At the r2SCAN level, tetragonal Tl₂PtCl₄ [P4/mmm, No. 123] shows a crystal density of 5.74 g/cm3, an energy relative to the most stable decomposition products of 5 meV/atom and an atomisation energy per atom of 3.12 eV per atom.
Experiment gives LaCu3Fe4O12 (Im-3) an ordered moment of 4.03 μB (for Fe, 50 K, neutron powder diffraction). According to r2SCAN, LaCu3Fe4O12 [Im-3] has a maximum local moment m_max of 3.37 μ_B, a Js of 0.82 T, a magnitude of the spin polarisation of the Fermi-level density of states of 93 % and a FM stabilisation energy against the most favourable competing order of 19 meV per magnetic atom.